First-principles data

With HSE12s+SOC, we obtain for CdPb4S2Se3 (Imm2) (same cell size and shape as CdHg4S2Se3) (remark: doubtful: the gap is so narrow that the bands may be crossed or inverted) a computed band gap of 0.1 eV.

With HSE06, we obtain for Ba2IrBiO6 (P-1) (remark: doubtful) a computed band gap of 1.0 eV.

Experiment gives unstrained Ba3Sc2Cu2O5S2 (I4/mmm) a band gap of 3.27 eV (powder, diffuse reflectance). Calculations on Ba3Sc2Cu2O5S2 (I4/mmm) (-1.5% uniaxial strain parallel to [001]) with PBEsol yield a computed band gap of 1.6 eV.

Calculations on NbWB2 (Amm2) with HSE06 yield a computed band gap of 0.0 eV.

With HSE06, we obtain for Ra2YMoO6 (Fm-3m) ((001) in-plane biaxial strain of -1.5%) a computed band gap of 0.0 eV.

With r2SCAN+rVV10, we obtain for CaRh2Sn2 (Fmmm) a computed band gap of 0.0 eV.

With RS-DDH, we obtain for CaGa4P4S (R3m) a computed band gap of 1.7 eV.

With HSE06, we obtain for GeSiO4 (Cmmm) ((010) in-plane biaxial strain of -0.8%) a computed band gap of 5.5 eV.

With HSE06, we obtain for SnGeO2 (P4mm) a computed band gap of 1.0 eV.

Calculations on MgLi2SiTe4 (I-42m) (+1% uniaxial strain parallel to [100]) with r2SCAN0 yield a computed band gap of 3.1 eV.

Calculations on Li2MgZnH6 (R3) (at 3 GPa) with PBEsol+D3 yield a computed band gap of 2.5 eV.

Calculations on α-Bi2SeO5 (+0.8% uniaxial strain parallel to [001]) with HSE12+SOC yield a computed band gap of 4.0 eV.

Calculations on Be2Zn3CdSe2Te4 (C2) (+2% uniaxial strain parallel to [100]) with TASK yield a computed band gap of 2.5 eV.

With evGW0@r2SCAN, we obtain for ZrRu2Si (Fm-3m) (-1% uniaxial strain parallel to [001]) a computed band gap of 0.6 eV.

Calculations on LiHfPtIn (F-43m) with GW (G₀W₀@HSE06) yield a computed band gap of 1.6 eV.

Measurements on SiO2 (amorphous, fused silica) find a band gap of 9.0 eV (298 K). Calculations on SiO2 (C2) with HSE06 yield a computed band gap of 7.4 eV.

Calculations on Ca2CdC3N6 (C2/m) with HSE06 yield a computed band gap of 4.1 eV.

Calculations on MgLaZn2Cd (I-4m2) with HISS yield a computed band gap of 0.0 eV.

With DD-RSH-CAM, we obtain for CaSiAs2 (I-42d) a computed band gap of 1.5 eV.

Calculations on Mg2GeSi (Amm2) with PBEsol yield a computed band gap of 0.0 eV.

Calculations on Li7O2I3 (I4/mmm) with LDA (VWN) yield a computed band gap of 4.1 eV.

With GW (G₀W₀@r2SCAN), we obtain for Al4Se3S3 (Cm) (+0.5% uniaxial strain parallel to [001]) a computed band gap of 2.7 eV.

Calculations on CsAuZrF6 (C2) (same cell size and shape as CsInZrF6) with PBEsol yield a computed band gap of 1.8 eV.

With HSE06, we obtain for Ag2In2SeS3 (C2) a computed band gap of 1.4 eV.

Calculations on Rh4CuAl5 (P-6m2) (same cell size and shape as Ag4CuAl5) with HSE06 yield a computed band gap of 0.0 eV.

Calculations on V2CSn (R-3m) with optB86b-vdW yield a computed band gap of 0.0 eV.

Calculations on K2PbSe2O8 (R-3m) (under biaxial strain of -2.4% in the (11-20) plane, other dimensions fixed) with TPSSh yield a computed band gap of 4.8 eV.

Calculations on SrCuAgSnSSe3 (P1) with HSE06 yield a computed band gap of 1.2 eV.

Calculations on B4N3P (Cm) ((001) in-plane biaxial strain of -0.5%) with GLLB-SC yield a computed band gap of 1.4 eV.

With LDA, we obtain for KZn4P3 (R-3m) a computed band gap of 0.4 eV.

With HSE03, we obtain for Ti2RuNiAl2 (P-6m2) a computed band gap of 0.0 eV.

With HSE06, we obtain for PdPt3S4 (Fmmm) a computed band gap of 1.3 eV.